DFT results

Calculations on Ba2CuO2Cl (R-3m) with HSE06 yield a calculated direct gap Eg^dir of 3.88 eV.
With HSE06, we obtain for rock-salt CaS (Fm-3m) a calculated direct gap Eg^dir of 4.32 eV. As measured, it has a smallest direct gap of 5.34 eV.
Calculations on NaLuS2 (#166) with HSE06 yield a calculated direct gap Eg^dir of 4.35 eV, a crystal density of 4.98 g cm⁻³ and an energy above the convex hull of competing phases of -166 meV atom⁻¹.
With HSE06, we obtain for SrAlSiH (#156) a calculated direct gap Eg^dir of 1.73 eV.
With HSE06, we obtain for Sr2AgO2Br (#166) a calculated direct gap Eg^dir of 4.35 eV.